Computed values

monoclinic MgCd₂S₂Se [Cm], V(Cd)⁰ (site 4 of 4), 36-atom cell | HSE06 hybrid DFT | theoretical widest gap near the Fermi level 2.245 eV | theoretical gap between filled and empty levels 2.245 eV
GdNbO4 [C2/c], Sn substituting for Nb, 1 in 4 | DD-r2SCANH | theoretical widest gap near the Fermi level 4.690 eV | theoretical gap between filled and empty levels 0.531 eV | net spin moment of the cell 27 μB | largest spin moment on one atom 6.954 μB [measured: undoped GdNbO4 (monoclinic fergusonite, C2/c): band gap = 4.93 eV (powder, UV-vis diffuse reflectance)]
chalcopyrite AgGaS₂ | DD-RSH-CAM | theoretical widest gap near the Fermi level 2.614 eV | theoretical gap between filled and empty levels 2.614 eV [measured: band gap = 2.7 eV]
monoclinic Sr₄P₂ClBr [P2/m], K(Sr) (next to 1 Br, 2 Cl and 3 P), 1 in 16 | BLYP | theoretical widest gap near the Fermi level 1.509 eV | theoretical gap between filled and empty levels 0.036 eV
cubic Fr₂PdH₆ [Fm-3m] | DFT-LDA | theoretical widest gap near the Fermi level 3.253 eV | theoretical gap between filled and empty levels 3.253 eV
orthorhombic ZnO [Pbca], Znᵢ⁰, 32-atom cell | HSE06 hybrid DFT | theoretical widest gap near the Fermi level 1.651 eV | theoretical gap between filled and empty levels 1.651 eV [measured: undoped ZnO (wurtzite, P63mc): band gap = 3.4 eV (300 K)]
RaSrHfSnO6 [F-43m], Ba substituting for Ra, 1 in 4 | HSE06 hybrid DFT | theoretical widest gap near the Fermi level 5.620 eV | theoretical gap between filled and empty levels 5.620 eV
cubic AgBC₄N₄ [P-43m], Ni(N), 1 in 16 | HLE17 | theoretical widest gap near the Fermi level 1.235 eV | theoretical gap between filled and empty levels 0.000 eV
CaHBr2 [P-1], Cl substituting for Br (site 2 of 2), 1 in 16 | DD-PBE0 | theoretical widest gap near the Fermi level 8.768 eV | theoretical gap between filled and empty levels 8.768 eV
monoclinic Mg₃Cd₃Zn₂O₈ [C2/m], In(Zn), 1 in 4 | TM | theoretical widest gap near the Fermi level 0.994 eV | theoretical gap between filled and empty levels 0.000 eV
trigonal ScAl₂N₃ [P3m1], V(N)⁰ (site 4 of 6), 48-atom cell | DFT (PBEsol) | theoretical widest gap near the Fermi level 1.402 eV | theoretical gap between filled and empty levels 0.000 eV
monoclinic CaTiF₅ [C2/c] | DFT (PBEsol) | theoretical widest gap near the Fermi level 5.150 eV | theoretical gap between filled and empty levels 0.189 eV
BaCuCoF6 [C2], neutral Cu interstitial, 27-atom cell | r2SCAN meta-GGA | theoretical widest gap near the Fermi level 1.110 eV | theoretical gap between filled and empty levels 0.017 eV
orthorhombic LiCNS [Pnma], C(S)⁰, 32-atom cell | GW (G₀W₀@r2SCAN) (remark: doubtful) | theoretical widest gap near the Fermi level 3.803 eV
orthorhombic Zn₂SeTe [Pmm2], Sb(Se) (site 2 of 2), 1 in 6 | HSE06 hybrid DFT | theoretical widest gap near the Fermi level 1.319 eV | theoretical gap between filled and empty levels 0.000 eV [measured: undoped ZnSe0.5Te0.5 (alloy, F-43m): band gap = 2.3 eV]
AgCd2TlS4 [I-42m], Te substituting for S, 1 in 16 | DD-PBE0 (remark: doubtful) | theoretical widest gap near the Fermi level 0.939 eV
tetragonal TiO₂ [I4/m] | GW (G₀W₀@r2SCAN) | theoretical widest gap near the Fermi level 3.274 eV | theoretical gap between filled and empty levels 3.274 eV [measured: TiO2 (phase not stated): band gap = 3.0 eV (bulk)]
trigonal InSiS₃ [P-31m], Sb(Si), 1 in 6 | rSCAN | theoretical widest gap near the Fermi level 0.594 eV | theoretical gap between filled and empty levels 0.020 eV
monoclinic Ga₂Te₂BrI [Cm], Te(I)⁰, 36-atom cell | rVV10 (remark: doubtful) | theoretical widest gap near the Fermi level 0.274 eV
PtS [P42/m] | AK13 | theoretical widest gap near the Fermi level 0.421 eV | theoretical gap between filled and empty levels 0.421 eV [measured: PtS (tetragonal, B17, P42/mmc): band gap = 0.64 eV (polycrystal, thermal gap, p-type)]
InAl5As2Sb4 [P3m1] | HSE06 hybrid DFT | theoretical widest gap near the Fermi level 0.575 eV | theoretical gap between filled and empty levels 0.575 eV
trigonal SrRu₂O₆ [P-31m], C(O), 16.7% C | DFT-LDA | theoretical widest gap near the Fermi level 0.440 eV [measured: undoped SrRu2O6 (P-31m): band gap = 0.4 eV (single crystal, 10 K, Ru L3 RIXS)]
rhombohedral Cs₄SSe [R-3m], V(Cs)⁰ (10-fold site), 24-atom cell | HISS | theoretical widest gap near the Fermi level 2.746 eV | net spin moment of the cell 1 μB | largest spin moment on one atom 0.492 μB
B-Ta₂O₅ [C2/c], Mo(Ta), 12.5% Mo | GW (G₀W₀@r2SCAN) | theoretical widest gap near the Fermi level 1.934 eV | theoretical gap between filled and empty levels 1.916 eV [measured: undoped Ta2O5 (phase not stated): band gap = 4.1 eV (approximate value)]
orthorhombic MgAl₂O₄ [Cmcm], Pt(Mg), 1 in 6 | r2SCAN meta-GGA | theoretical widest gap near the Fermi level 2.365 eV | theoretical gap between filled and empty levels 2.365 eV
trigonal KBiS₂ [P-3m1], Bi(S)⁰, 36-atom cell | DD-RSH-CAM | theoretical widest gap near the Fermi level 0.888 eV | largest spin moment on one atom 0.315 μB [measured: KBiS2 (R-3m): optical gap = 1.55 eV (at room temperature, by diffuse reflectance, on a powder)]
tetragonal K₂Na₂SSe [P4mm], Kᵢ⁰, 24-atom cell | HSE06 hybrid DFT | theoretical widest gap near the Fermi level 3.041 eV | theoretical gap between filled and empty levels 0.000 eV
trigonal LaRuSbO₆ [P312], Cr(Ru), 1 in 6 | HSE06 hybrid DFT | theoretical widest gap near the Fermi level 0.748 eV | theoretical gap between filled and empty levels 0.000 eV | net spin moment of the cell 14 μB | largest spin moment on one atom 2.619 μB
tetragonal GaAl₃As₂Sb₂ [P-4m2], Gaᵢ⁰, 32-atom cell | r2SCAN+SOC | theoretical widest gap near the Fermi level 0.936 eV | theoretical gap between filled and empty levels 0.000 eV
cubic Si₃N₄, Mg(Si) (6-fold site), 4.17% Mg | HSE06 hybrid DFT | theoretical widest gap near the Fermi level 4.274 eV | theoretical gap between filled and empty levels 0.000 eV [measured: undoped Si3N4 (c (cubic), Fd-3m): band gap = 4.8 eV]
orthorhombic MgSnPAs [I2₁2₁2₁] | HSE06 hybrid DFT | theoretical widest gap near the Fermi level 1.680 eV | theoretical gap between filled and empty levels 1.680 eV
monoclinic Ge₂OF₄ [Cc], V(F)⁰ (site 1 of 4), 28-atom cell | HSE06 hybrid DFT | theoretical widest gap near the Fermi level 2.583 eV | theoretical gap between filled and empty levels 2.295 eV | net spin moment of the cell 1 μB